Simulation summary

RPBE gives K$_{5}$Te$_{3}$ (#87) (compare: mixture) a volume V from the Hammer–Hansen–Nørskov functional (RPBE) of 42.16 Å³/atom and a ΔE$_{f}$ (RPBE) of -0.957 eV atom⁻¹. In the lab, it shows a volume of 37.56 Å³/atom (diffraction). r2SCAN+U predicts that Cu2NiO3 (Pmmn) has a K$_{0}$ of 127 GPa.